compound  space group  case  theory  remark  result  measured
reaction Ti(N(CH3)2)2* → Ti(N(CH3)2)* + N(CH3)2* on Si-terminated C49-TiSi2(021) (axes a < c < b)  -  -  harmonic transition-state theory on optB88-vdW//rev-vdW-DF2  the same calculation in rev-vdW-DF2 missed its lab check on barriers  log10 of the forward rate constant in s⁻¹ (200 °C) 9.7; log10 of the forward rate constant in s⁻¹ (300 °C) 10.3; log10 of the forward rate constant in s⁻¹ (400 °C) 10.7; log10 of the backward rate constant in s⁻¹ (300 °C, per site at unit coverages) 7.8  -
the aqueous cleavage of the Al-N bond of [Al(OH)3-NH2]⁻ (a cluster model of AlN in an alkali) by HF2⁻  -  3 further explicit waters, etchant at 1 mol/L, a path on which the metal first binds the new group  ωB97M-V/SMD//B3LYP-D4  this method missed its lab check; continuum solvation is poor at so high a charge; includes the metal's uptake of water; the metal may hold too few waters  Gibbs energy of the reactant complex relative to the separated reactants (25 °C) -34.2 kJ/mol; Gibbs energy of the first transition state relative to the separated reactants (Al-F forms, 25 °C) -21.6 kJ/mol; Gibbs energy of the intermediate relative to the separated reactants (with the bond whole and a new group other than water on the metal, 25 °C) -75.0 kJ/mol; Gibbs energy of the second transition state relative to the separated reactants (Al-N breaks, 25 °C) -65.7 kJ/mol; Gibbs energy of the product complex relative to the separated reactants (25 °C) -76.8 kJ/mol  -
free-standing (100) slab of polar orthorhombic (Pca21) HfO₂ with 6 cation layers  -  polar axis c, 1×2 cell, bare, doped with 1 Ti for Hf per 51 Å² cell, dopants in the second cation layer  one-shot HSE06 on r²SCAN+rVV10 orbitals and geometries  not checked against measurements; the k-mesh can miss a band edge  ionisation energy (face near the dopants) 8.41 eV; ionisation energy (far face) 8.42 eV; electron affinity (face near the dopants) 3.40 eV; electron affinity (far face) 3.41 eV; theoretical band gap (counting any surface states) 5.01 eV  -
otherwise H-covered Si(001)-2×1  -  reaction SiH2Cl2(g) → SiH2Cl* + Cl* (dissociative adsorption; SiH2Cl goes to the Si atom and Cl to the Sb atom) at the two atoms of one dimer (bare Si and bare Sb), 2.36 nm² cell  HSE06-D3(BJ)//r²SCAN+rVV10 with a ωB97M-V cluster correction  not checked against measurements; other bonds change too; the surface rearranged as it relaxed  reaction energy (from the separated reactants to the product) -0.02 eV  -
B2 RuAl  Pm-3m  -  PBEsol  -  lattice constant a 2.9761 Å  a = 2.992 Å (diffraction)
InGaZnO4  P2/m  W on In's site next to Zn on Ga's site, with its cations ordered, in its lowest form at each charge  HSE06  the supercell may bias an open shell's anisotropy; not checked against measurements  lowest principal value of the elastic dipole (positive if it expands the crystal) (charge 0) -0.7 eV; middle principal value of the elastic dipole (positive if it expands the crystal) (charge 0) 0.6 eV; highest principal value of the elastic dipole (positive if it expands the crystal) (charge 0) 1.6 eV  -
Si₄₀O₄₀N₁₈C₁₀H₁₄ model of amorphous SiOCN with 11 at.% hydrogen  -  reaction Si-N + H2O → Si-OH + H-N of one molecule with one Si-N bond, at one 1.72 Å bond picked as typical, with the attacked Si bonded to 2 O and 2 N, and the leaving N to 3 Si at angles of 122° and 127° to the bond, at the transition state  r²SCAN+rVV10  the glass is a bond-switching model; the attacked bond doesn't fully break  Bader charge of the attacked Si 3.19 e; Bader charge of the leaving N -2.14 e; Bader charge of the molecule's O -1.34 e; Bader charge of the transferred H 0.54 e  -
amorphous TiO₂ with 4.1 OH/nm²  -  HfCl4 adsorbed on a full inhibitor layer of ethanol (bound by EtOH + OH* → C2H5O* + H2O; 4.1 per nm²), A = 1.46 nm² per cell  transition-state theory on optB88-vdW//r²SCAN+rVV10  not checked against measurements; one patch of a glass that a learned potential made; with estimated vibrations  Arrhenius activation energy of molecular desorption (250 °C) 1.73 eV; log10 of the rate constant of molecular desorption in s⁻¹ (150 °C) -2.1; log10 of the rate constant of molecular desorption in s⁻¹ (250 °C) 1.8; log10 of the rate constant of molecular desorption in s⁻¹ (350 °C) 4.5  -
a-Ga-Zn-O (cation ratio Ga:Zn = 2:1)  -  O atom (bonded to 3 Ga; 3.30 Å from the defect) at an O vacancy holding one H (charge +1; as H on metal; the missing O was bonded to 3 Ga; nearest metals Ga at 1.8 Å, Ga at 2.0 Å, Ga at 2.3 Å, Zn at 3.2 Å and Ga at 3.3 Å)  r²SCAN  such values missed their lab check; a learned potential made the glass  quadrupole coupling C_Q of ¹⁷O 4.47 MHz; field-gradient asymmetry η 0.65  -
surface dissociation step CH₃C(CH₂)NH* + * → CH₃C(CH₂)N* + H* on Ni/Si-terminated NiSi(111)  -  -  harmonic transition-state theory on RPBE//rev-vdW-DF2  -  log10 of the forward rate constant in s⁻¹ (200 °C) -0.6; log10 of the forward rate constant in s⁻¹ (300 °C) 1.8; log10 of the forward rate constant in s⁻¹ (400 °C) 3.5; log10 of the backward rate constant in s⁻¹ (300 °C, per site at unit coverages) 0.3  -
amorphous HfO₂ with 6.7 OH/nm²  -  (cyclopentadienyl)tris(dimethylamido)hafnium adsorbed on a full inhibitor layer of butyl(dimethylamino)dimethylsilane (bound by SiMe2(nBu)(NMe2) + H* → SiC6H15* + C2H7N; 2.5 per nm²), surface cell area 1.19 nm², p = 10 Pa  transition-state theory on rev-vdW-DF2//r²SCAN+rVV10  not checked against measurements; one patch of a glass that a learned potential made; with estimated vibrations  log10 of the equilibrium fractional coverage by the intact molecule, ignoring reactions (250 °C) -9.4  -
silicon-I  -  Tiᵢ, charge +1, spin 3/2, about Td symmetry, nucleus: Si with 4 Si at 2.33 to 2.42 Å and 1 Ti at 2.47 Å, 2.47 Å from the atom with the most spin, mean of 4 alike  r²SCAN on HSE06 geometries  the isotropic part lacks core polarization  isotropic ²⁹Si hyperfine coupling a 9.26 MHz; axial ²⁹Si hyperfine coupling b (A∥ = a + 2b) -1.15 MHz  -
reaction AlHF(g) + e⁻ → AlH⁺(g) + F⁻(g) + e⁻  -  -  B2GP-PLYP-D3(BJ)//ωB97X-D3(BJ)  not checked against measurements  thermochemical threshold energy at 0 K 10.06 eV  -
SiGe (F-43m) at a substitutional In doping level of 2.2×10²⁰ cm⁻³ (Ge-site dopant fraction x = 0.926%)  -  chemically ordered alloy, periodic neutral impurities, r2SCAN lattice of the undoped host, spin-orbit coupling neglected  LAK on r²SCAN geometries  the same calculation in HSE06 missed its lab check  theoretical change in the band gap on doping (between the host-like band edges) -0.053 eV  -
amorphous In-Ga-Zn oxide (In:Ga:Zn = 5:1:3)  -  O atom (bonded to 3 In and 1 Zn at 1.99 to 2.54 Å), defect-free, quenched sample 4  r²SCAN  such values missed their lab check; a learned potential made the glass; the sign means little, as η is near 1  quadrupole coupling C_Q of ¹⁷O -2.73 MHz; field-gradient asymmetry η 0.92  -
aqueous [WO(C6H6O7)(OH)2]  -  distorted octahedral, singlet, ligand bound by 1 alcohol O and 2 carboxyl O, protonated at carboxyl O ×2; ligand, in any protonation state: citrate  ωB97M-V/SMD//B3LYP-D4 with no outer waters  -  intrinsic atomic orbital charge on W 2.13 e; intrinsic atomic orbital charge on the citrate ligand -0.88 e; mean intrinsic atomic orbital charge per hydroxide ligand -0.32 e; intrinsic atomic orbital charge on the oxo ligand -0.60 e; intrinsic atomic orbital charge on the most positive H 0.442 e  -